DFT results

MoS2 (molybdenum sulfide), 2D sheet, -2% uniaxial strain along the shortest lattice vector / PBE (remark: without LO-TO splitting) / highest zone-center phonon 462 cm⁻¹
hexagonal-diamond Ge (P63/mmc), +2.4% biaxial strain in the (0001) plane / PBEsol (remark: without LO-TO splitting) / highest zone-center phonon 285 cm⁻¹; vs measured: unstrained Ge (4-layer polytype, P63/mmc): highest zone-centre phonon 299 cm⁻¹ (powder, Raman)
Ga2Al2NSb3 (P-4m2) / PBEsol (remark: without LO-TO splitting) / highest zone-center phonon 352 cm⁻¹
orthorhombic YPb2TaO6 (yttrium lead tantalum oxide) (Pmm2, #25) / PBE (remark: without LO-TO splitting) / highest zone-center phonon 802 cm⁻¹